Computed values

Cu3Sn (P63/mmc), Ni substituting for Sn, 1 in 6 by DFT-PBEsol -> DOS within ~0.4 eV of EF 0.345 states/eV per atom
W5MoAl2 (P-4m2) by revTPSS -> calculated energy band gap 0.00 eV
Sc4Ru3Pd (P4/mmm), neutral Ru vacancy (site 2 of 3), 32-atom cell by r2SCAN+rVV10 -> DOS within ~0.4 eV of EF 0.456 states/eV per atom
V2CuPtPd12 (I4/mmm) by DFT-PBEsol -> DOS within ~0.4 eV of EF 1.008 states/eV per atom
Y₂C₂Se (P1̄), Ta_Y, substituted fraction x = 1/12 by r2SCAN-L -> DOS within ~0.4 eV of EF 0.312 states/eV per atom
Sc2TiMnSi2 (P-4m2) by DFT-PBEsol -> min. optical phonon freq. at Γ (imag. as negative) 152.2 cm-1
SnSiGe₂ (P3̄m1) by DFT-r2SCAN -> lattice constant a 4.135 Å, cell parameter along the c axis 13.54 Å, ρ 4.838 g/cc, mean nearest-neighbour distance 2.467 Å, minimum interatomic distance excluding H atoms 2.336 Å
Cu8GaAl2 (P-1), (100) surface, 10.6 Å film by DFT (LDA) -> WF 4.75 eV
InBiTe (Pnma), (010) surface, 6.7 Å film by DFT-PBEsol -> specific surface energy 0.50 J m⁻²
W₃TiN₄ (100) surface (Imm2), 4.3 Å thick layer by r2SCAN+D3(BJ) -> DOS within ~0.2 eV of EF 0.786 states/eV per atom
AgPd₅P (P4/mmm), Hg_Ag, substituted fraction x = 1/4 by r2SCAN+SOC (remark: doubtful: it includes the strain energy of another functional's geometry) -> energy of substitution -0.66 eV
GaNi₅Se₈ (I4̄m2), neutral Niᵢ, supercell size: 28 atoms by HSE03 -> DOS within ~0.4 eV of EF 0.521 states/eV per atom
CdHgSSe (P3m1), (11-20) surface, 10.6 Å film by BEEF-vdW (remark: doubtful: it includes the strain energy of another functional's geometry) -> specific surface energy 0.23 J m⁻²
ferroelectric caesium dihydrogen arsenate by DFT-HSE06 -> volume per atom 16.3 Å³ per atom; vs expt.: volume 15.72 Å³/atom (diffraction)
Sn₂Cu (Fm3̄m) by DFT-PBEsol -> ΔEf -0.01 eV per atom
La2GeI2 (P-3m1), sheet, 1 layer by HLE17 -> electron affinity 5.36 eV
NiIr₄ (101̄1) surface (R3̄m), 7.0 Å thick layer by DFT-PBEsol -> specific surface energy 3.15 J m⁻²
Ru₄Mo₃W (P6̄m2) by AM05 -> calculated energy band gap 0.00 eV
Sn₂AuPdNi₈ (P1̄) by AM05 -> DOS within ~0.4 eV of EF 1.388 states/eV per atom
ScHf2Si2 (P4/mbm), (100) surface, 7.0 Å film by r2SCAN+SOC -> DOS within ~0.2 eV of EF 0.928 states/eV per atom
CuDyOSe (P4/nmm) by rMS-RPBEl (remark: not the ground state) -> DOS within ~0.2 eV of EF 0.811 states/eV per atom, spin polarization ratio near the Fermi energy -88.47 %, highest spin magnetic moment among all atomic sites 4.730 μ_B
MnSrGe (P4/nmm) by HSE12 -> calculated energy band gap 0.00 eV
Ga3NAsSb (Imm2), (100) surface, 7.5 Å film by DFT (LDA) -> DOS within ~0.2 eV of EF 0.137 states/eV per atom
Co₂CdMgLi₄N₄ (Pm) by DFT-r2SCAN (remark: not the ground state) -> Debye characteristic temperature from elastic data 576.5 K